Simulation summary

Crystal; Space group; Case; Theory; Remark; Result; lab value
orthorhombic HfTa2C3; Immm; boron at the carbon position (B(C)) (site 2 of 2), 16.7% B doping; DFT-r2SCAN; -; "lattice constant a 3.209 angstrom; cell parameter along the b axis 4.538 angstrom; lattice constant c 9.625 angstrom; average nearest-neighbor distance at the 6-coordinate dopant site 2.284 angstrom; volumetric strain based on volume per atom 1.496 %"; -
rhombohedral ordered Cd0.6Zn0.4S0.6Se0.4; R3m; -; Stillinger-Weber (force field); -; bulk modulus 67 GPa; -
rock-salt BaS; Fm-3m; (110) surface, 13.7 Å film; PBEsol+D3(BJ); -; electron affinity (EA) 2.1 eV; BaS (cubic, Fm-3m): electron affinity = 0.84 eV (800 K)
cubic ordered InSb0.75As0.25; P-43m; -; DFT-PBE; -; bulk modulus 39 GPa; -
(001)-oriented tetragonal ordered Sc0.5In0.5N surface; I4_1/amd; t_film = 9.1 Å; DFT-PBEsol; -; electron affinity (EA) 3.6 eV; -
Si2CGe; R3m; -; GFN1-xTB (tight binding); -; DOS near E_F (about ±0.4 eV) 0.133 states/eV per atom; -
(110)-oriented tetragonal TaTiC2 surface; P4/mmm; t_film = 8.8 Å; DFT-PBEsol; -; DOS near E_F (about ±0.2 eV) 0.226 states/eV per atom; -
(10-10)-oriented β-Nb2N surface; -; t_film = 4.6 Å; PET-OMAD-S (machine-learned potential); -; surface energy γ 2.5 J m⁻²; -
(010)-oriented orthorhombic ZrSn2 surface; Fddd; t_film = 4.8 Å; DFT-r2SCAN; -; work function 4.6 eV; -
(11-20)-oriented trigonal AgInSn surface; P3m1; t_film = 8.4 Å; DFT-PBEsol; doubtful; DOS near E_F (about ±0.2 eV) 0.477 states/eV per atom; -
(100)-oriented monoclinic ordered Zr0.6Ti0.4N surface; C2/m; t_film = 7.1 Å; DFT-PBEsol; -; DOS near E_F (about ±0.2 eV) 0.475 states/eV per atom; -
orthorhombic Cs3AuGe4; Pmmn; -; DFT-PBEsol; -; "density 5.249 g/cm³; ⟨d_NN⟩ 2.942 angstrom; lattice constant a 7.101 angstrom; cell parameter along the b axis 12.94 angstrom; lattice constant c 6.103 angstrom; average nearest-neighbor distance around Cs (CN = 12) 3.871 angstrom"; a = 7.179, b = 12.993, c = 6.122 Å (on the paper's own axes)